First-principles data

## rhombohedral lithium aluminum ditelluride [R3m]
PET-OMat-S (machine-learned potential) results
remark: without LO-TO splitting
top zone-centre optical mode: 383 cm⁻¹

## hexagonal NiCuAl6 [P-6m2], at 12 GPa
EAM (force field) results
V/N: 14 Å3/atom

## tetragonal bismuth oxytelluride [I4/mmm], on the lattice of Bi2O2Se
WC results
calculated E_gap: 0.0 eV

## ZnPb2O3, sheet, on the lattice of ZnSn2O3
HSE results
calculated smallest direct gap: 3.139 eV

## tetragonal GeBiSbTe4 [I-4m2]
PW91 results
frequency of the lowest Γ-point optical mode (negative values denote imaginary frequencies): -101.4 cm⁻¹

## Hf3TiO8 [P4/mmm]
optB86b-vdW+U results
remark: doubtful
directionally averaged hole effective mass (harmonic mean): 0.666 m_e

## cubic PbSrTi2O6 [Fm-3m]
r²SCAN results
density: 6.670 g cm⁻³
average distance from each atom to its closest neighbor: 2.126 Å
lattice parameter along the a axis: 7.854 Å
average nearest-neighbor distance at the 12-coordinate Pb site: 2.777 Å

## rhombohedral CuHV2O6 [R3]
GGA-PBEsol results
heat of formation: -1.8 eV per atom

## cubic magnesium hafnate [Pm-3m]
GGA-PBE results
remark: without LO-TO splitting
top zone-centre optical mode: 652 cm⁻¹

## cubic LiRuZn2 [Fm-3m], on the lattice of ScRuZn2
GGA-PBE results
remark: doubtful
density of states N(E) averaged over approximately EF ± 0.2 eV: 0.554 states/eV per atom

## monoclinic tricadmium tellurate [P21/c], +1% biaxial strain in the (001) plane
GGA-PBEsol results
V/N: 13 Å3/atom

## C40 VSi2 [P6422], -0.8% uniaxial strain along [11-20]
r²SCAN results
unit-cell parameter c: 6.329 Å
density: 4.769 g cm⁻³
average distance from each atom to its closest neighbor: 2.472 Å
smallest first-neighbour distance of silicon: 2.463 Å
distance from Si to its farthest first-shell neighbor: 2.655 Å
strain averaged over the two transverse directions: 0.107 %
observed: unstrained VSi2 (C40, P6222): a = 4.572, c = 6.373 Å; unstrained VSi2 (hexagonal, P6222): density 4.7 g/cm³

## tetragonal ordered PbS0.2Se0.2Te0.6 [I4mm]
BLYP results
calculated E_gap: 0.9 eV

## monoclinic In3Ag5 [Pm]
GGA-PBE results
heat of formation: 0.0 eV per atom

## pyrochlore bismuth pyrostannate
MACE-MPA-0 (machine-learned potential) results
V/N: 14 Å3/atom

## BaVO3 [Pm-3m]
HSE results
calculated E_gap: 0.0 eV

## rhombohedral InCuTa2O6 [R32]
GGA-PBEsol results
density: 8.802 g cm⁻³
average distance from each atom to its closest neighbor: 2.068 Å
lattice parameter along the a axis: 5.424 Å
unit-cell parameter c: 14.13 Å
average nearest-neighbor distance at the 3-coordinate In site: 2.563 Å

## EuAl2Si2 [P-3m1]
GGA-PBEsol results
remark: doubtful
density of states N(E) averaged over approximately EF ± 0.2 eV: 0.664 states/eV per atom
spin polarization near the Fermi level: 75.35 %

## β-carborundum, +3.6% uniaxial strain along [110], other dimensions held
Tersoff (force field) results
ΔE vs. the undeformed cell: 20.76 meV per atom
uniaxial stress σ (positive in tension): 17.85 GPa

## BaGeAs2 [P3m1]
PBE+D3(BJ) results
remark: doubtful
density of states N(E) averaged over approximately EF ± 0.2 eV: 0.562 states/eV per atom

## orthorhombic Y2ScBN4 [Pmm2]
SCAN results
calculated smallest direct gap: 0.446 eV

## trigonal Al3P2As [P3m1]
WC results
V/N: 21 Å3/atom

## LaRu2Zn [P63/mmc]
GGA-PBEsol results
V/N: 18 Å3/atom

## gallium monosulfide, two-dimensional (2D) nanosheet, +4.5% biaxial strain in its plane
GGA-PBE results
remark: doubtful
directionally averaged hole effective mass (harmonic mean): 1.740 m_e

## MgSc2Ga2 [P4/mbm], +1% biaxial strain in the (001) plane
r²SCAN results
V/N: 20 Å3/atom
observed: unstrained MgSc2Ga2 (P4/mbm): volume 20.07 Å³/atom (293 K, diffraction)

## boron antimonide, two-dimensional (2D) nanosheet
GGA-PBE results
ionization energy: 4.5 eV

## wurtzite ZnO [P63mc], -0.75% uniaxial strain along [11-20]
Tersoff (force field) results
ΔE vs. the undeformed cell: 0.327 meV per atom
uniaxial stress σ (positive in tension): -1.226 GPa

## orthorhombic ordered Zr0.75Ti0.25O2 [C222], -1.5% biaxial strain in the (100) plane
GGA-PBEsol results
lattice parameter along the a axis: 5.672 Å
lattice parameter b: 10.27 Å
unit-cell parameter c: 5.494 Å
density: 4.665 g cm⁻³
average distance from each atom to its closest neighbor: 2.004 Å
smallest first-neighbour distance of titanium: 1.955 Å

## Ru6BSi2 [P-62m]
SevenNet-0 (machine-learned potential) results
frequency of the lowest Γ-point optical mode (negative values denote imaginary frequencies): 31.29 cm⁻¹

## tetragonal Ga2Ni2Sn [P4/mbm], on the lattice of Hf2Ni2Sn
GGA-PBE results
average distance from each atom to its closest neighbor: 2.665 Å
average nearest-neighbor distance at the 6-coordinate Ga site: 2.673 Å

## Mg4GeSnO8 [P3m1]
MACE-MPA-0 (machine-learned potential) results
compression modulus: 103 GPa

## double perovskite Ba2CoMoO6, -2% biaxial strain in the (001) plane
r²SCAN results
net magnetization: 0.3 μB/atom